| Formula | Symmetry | measured | Functional | Result |
|---|---|---|---|---|
| FeSi-type RuSi | P213 | band gap 0.26 eV (electrical transport) | LDA | calculated band gap 0.2 eV |
| TiGeSi | No. 22 | - | GGA-PBE | longest distance from Si to its first shell of neighbours 2.846 Å |